Calculated properties

Formula; Symmetry; Method; Result; lab value
tetragonal KInTe₂; I4/mcm; r²SCANh; average volume per atom 35.1 Å³ per atom; volume 33.78 Å³/atom (296 K, diffraction)
tetragonal Zr₃Ge (110) surface; P4₂/n; r²SCAN+rVV10; electron work function 3.45 eV; -